DFT results

formula & space group & case & experimental value & theory & remark & result \\
\hline
Cs1 H2 O4 P1 & P21, #4 & (001)-plane biaxial strain: -1.6% & - & PBE+D3(BJ) & - & E_strain 1.520 meV atom⁻¹; avg. in-plane stress (+ = tension) -1.032 GPa \\
Cd2 Se1 Te4 Zn3 & R3m, #160 & - & - & PBEsol & - & formation enthalpy -0.42 eV atom⁻¹ \\
NaHS & P21/m & +3.6% shear strain between [001] and [010] & - & PBEsol & - & mean NN distance 1.766 Å; minimum distance from S to its nearest neighbors 1.366 Å; d_max from S to its first coordination shell 1.366 Å \\
Al1 N2 Sc1 & P4/mmm, #123 & - & - & PBE & - & calculated smallest direct gap 0.758 eV \\
rock-salt LiCl & Fm-3m, #225 & -2% uniaxial deformation along [111] & unstrained LiCl (Fm-3m): volume = 17.00 Å³/atom (diffraction) & PBE & - & atomic volume 17.0 Å³ per atom \\
Ni9 Ti1 V2 & R-3m, #166 & - & - & PBE & - & formation enthalpy -0.30 eV atom⁻¹ \\
buetschliite (K2CaC2O6) & - & +3% equibiaxial strain in (0001), other strain components zero & - & mBJ & - & calculated smallest direct gap 6.631 eV \\
InAl2NAs2 & I-4m2 & - & - & LDA & without LO-TO splitting & highest-frequency Γ mode without LO–TO splitting 442 cm-1 \\
Ga1 Zn1 & P4/mmm, #123 & - & - & LDA & - & D_calc 7.145 g/cm3; mean NN distance 2.522 Å; unit cell dimension a 3.528 Å; unit cell dimension c 2.522 Å; average Ga-site bond length (14 nearest neighbors) 2.966 Å \\
Ni2 Pt1 Si4 Ti1 & Pm, #6 & - & - & PET-OMat-S (machine-learned potential) & - & softest optical mode frequency at q = 0 (negative if unstable) 71.37 cm-1 \\
As1 Co1 Mn1 & P4/nmm, #129 & - & - & AM05 & doubtful & density of states within about 0.2 eV of the Fermi energy 0.357 states/eV per atom; electron spin polarization in an energy window around E_F -23.05 % \\
CsPt2Se3 & R-3m & +0.5% biaxial strain in the (0001) plane & - & HSE06@PBE & - & calculated band gap 1.67 eV \\
Al1 B1 N2 & P3m1, #156 & - & - & LDA & - & calculated band gap 1.85 eV \\
Mo1 O12 W3 & P4/mmm, #123 & - & - & PET-MAD-S 1.6 (machine-learned potential) & - & isotropic shear modulus μ (Hill approximation) 116.7 GPa; E_Hill 297.1 GPa; second-order elastic constant C11 566.5 GPa; second-order elastic constant C12 44.07 GPa; second-order elastic constant C13 44.84 GPa; second-order elastic constant C33 564.9 GPa \\
Nb1 O6 Sr2 Ti1 & I4/m, #87 & (001)-plane biaxial strain: +1.5% & - & AM05 & doubtful & density of states within about 0.2 eV of the Fermi energy 0.208 states/eV per atom; E_strain 5.890 meV atom⁻¹; avg. in-plane stress (+ = tension) 5.062 GPa \\
MnGeO3 ilmenite & - & - & a = 5.015 Å (ilmenite, high-pressure phase); MnGeO3 (orthopyroxene, Pbca): density = 4.777 g/cm³ (calculated from lattice constants, X-ray diffraction) & r2SCAN & - & unit cell dimension a 5.017 Å; unit cell dimension c 14.37 Å; D_calc 5.585 g/cm3; mean NN distance 1.919 Å; minimum distance from Mn to its nearest neighbors 2.085 Å; d_max from Mn to its first coordination shell 2.326 Å \\
zinc-blende BP & - & - & band gap = 2.2 eV (powder, optical spectroscopy) & GW (G0W0@PBE) & - & calculated band gap 1.82 eV \\
Ni3CoB4 & Pm & - & - & WC & - & density of states within about 0.2 eV of the Fermi energy 0.535 states/eV per atom \\
Ga & Cmce & -1% uniaxial strain along [010] & unstrained Ga (Cmce): highest zone-centre phonon = 246 cm⁻¹ (Raman scattering) & LDA & without LO-TO splitting & highest-frequency Γ mode without LO–TO splitting 243 cm-1 \\
Ge1 O2 Sn1 & P4/nmm, #129 & - & - & LDA & - & softest optical mode frequency at q = 0 (negative if unstable) 43.89 cm-1 \\
ScMo4Cr2O17 & P-3m1 & - & - & PBE+U & - & formation enthalpy -2.08 eV atom⁻¹ \\
Mn1 Te2 Zn1 & P-4m2, #115 & (001)-plane biaxial strain: -1.5% & - & PBEsol & - & unit cell dimension a 4.220 Å; unit cell dimension c 6.307 Å; D_calc 5.551 g/cm3; mean NN distance 2.628 Å; minimum distance from Te to its nearest neighbors 2.622 Å; d_max from Te to its first coordination shell 2.647 Å \\
Li2 O6 P1 Ta1 & R3, #146 & - & - & PW91 & - & calculated smallest direct gap 3.912 eV \\
SiGe5P8 & Pm & - & - & PET-OMat-S (machine-learned potential) & without LO-TO splitting & highest-frequency Γ mode without LO–TO splitting 486 cm-1 \\